Simulation summary

With r²SCAN, we obtain for tetragonal TaFeC [P4/mmm, No. 123] a ρ of 11.37 g/cc, a formation energy with respect to competing phases of 245 meV atom⁻¹, a cohesion energy of 6.96 eV/atom and a DOS at E_F of 0.39 per eV per atom.
In the lab, MgTe (phase not stated) shows a density of 3.86 g/cm³ and a cohesive energy of 2.86 eV per atom (heats of formation). Calculations on cubic magnesium telluride (MgTe) [Pm-3n, No. 223] with r²SCAN+rVV10 yield a ρ of 3.04 g/cc, a formation energy with respect to competing phases of 138 meV atom⁻¹ and a cohesion energy of 3.05 eV/atom.
Calculations on 1T-Sc2CCl2 [P-3m1, No. 164] with HSE yield a calculated E_g^dir of 2.04 eV.
Calculations on tetragonal Cu2SiO4 [I-42m, No. 121] with r²SCAN yield an E_form of -1.6 eV/atom.
Calculations on YZr2Te3 [P63/mmc] with r²SCAN+rVV10 yield an E_form of -1.2 eV/atom.
As measured, FePO4 (Pnma) has an ordered moment of 4.15 μB (for Fe, at 2 K, by neutron diffraction, on a powder). With r²SCAN+U, we obtain for tetragonal iron phosphate (FePO4) [I4_1/amd, No. 141] a maximum magnetic moment on an individual atom of 4.10 μ_B, a magnetisation μ_0M of 0.00 T and an E(lowest non-FM order) − E(FM) of -48 meV per magnetic atom.
With r²SCAN, we obtain for the monoclinic MoMnC(1 1 0) surface [P2/m, No. 10] a work function φ of 3.9 eV.
With r²SCAN+rVV10, we obtain for Hf2PNSe [R-3m] a volume per atom of 18 Å^3/atom.
With r²SCAN, we obtain for trigonal MgRu [P321, No. 150] (remark: the magnetic order is undecided) a magnetic moment of 0.0 Bohr magnetons per atom.
With r²SCAN+rVV10, we obtain for orthorhombic NiSi2S5 [Pmma, No. 51] a maximum magnetic moment on an individual atom of 1.43 μ_B, a magnetisation μ_0M of 0.00 T and an E(lowest non-FM order) − E(FM) of -18.6 meV per magnetic atom.
With r²SCAN, we obtain for monoclinic In2MoO3 [P2_1/c, No. 14] a ρ of 6.31 g/cc, a formation energy with respect to competing phases of 54 meV atom⁻¹, a cohesion energy of 4.68 eV/atom and a DOS at E_F of 0.20 per eV per atom.
With r²SCAN+DMFT at 600 K with a fixed double counting, we obtain for NiS2 [Pnnm] (double counting: fixed, bands: r2scan, kelvin: 600) a magnetic-ion character at the poorer band edge in DMFT, set to 0 if gapless or if a wide band determines the gap of 0.00 %.
With r²SCAN+U, we obtain for Co4B6O13 [I-43m] an E_form of -2.2 eV/atom.
Calculations on rhombohedral Bi3Th4PaO15 [R3m, No. 160] with HSE yield a calculated band-gap energy of 3.5 eV.
Calculations on V2Se9 [C2/c] with r²SCAN+rVV10 yield a volume per atom of 25 Å^3/atom.
Calculations on Fe2Rh3Al5 [P4/mmm] with r²SCAN yield an incompressibility of 166 GPa.